DFT results

With r²SCAN, we obtain for rhombohedral CsKIn2F6 [No. 146] a V/N of 20 Å^3/atom.
With HSE, we obtain for Ba5SrZrO8 [Immm] a V/N of 20 Å^3/atom.
Calculations on rhombohedral CsGdSe2 [No. 166] with GGA-PBEsol yield a V/N of 32 Å^3/atom.
Calculations on orthorhombic Pt2Cu [No. 63] with r2SCAN+SOC yield a V/N of 14 Å^3/atom.
With r²SCAN, we obtain for orthorhombic YAsS [No. 62] a V/N of 21 Å^3/atom.
Calculations on cubic CoV [No. 221] with GGA-PBEsol yield a V/N of 12 Å^3/atom.
With HSE, we obtain for LiAg4Cu [Amm2] a V/N of 17 Å^3/atom.
With rev-vdW-DF2, we obtain for W2SnTe4Se2 [P1] a V/N of 27 Å^3/atom.
With r²SCAN, we obtain for hexagonal Sc6RuGa2 [No. 189] a V/N of 21 Å^3/atom.
With r²SCAN, we obtain for tetragonal MgZr3N4 [No. 139] a V/N of 12 Å^3/atom.
Calculations on NaAgBaFeV2O8 [P3m1] with GGA-PBEsol yield a V/N of 13 Å^3/atom.
Calculations on orthorhombic SiGe [No. 69] with r2SCAN+SOC yield a V/N of 23 Å^3/atom.
With r²SCAN, we obtain for GaVO4 [P2/c] a V/N of 10 Å^3/atom.
Calculations on IrPdZnSn [I-4m2] with GGA-PBEsol yield a V/N of 15 Å^3/atom.
With r²SCAN, we obtain for orthorhombic LuFeO3 [No. 62] a V/N of 11 Å^3/atom. Measurements on it find a volume of 10.94 Å³/atom (diffraction).
With HSE, we obtain for AlIn2Ga3PAs5 [R3] a V/N of 24 Å^3/atom.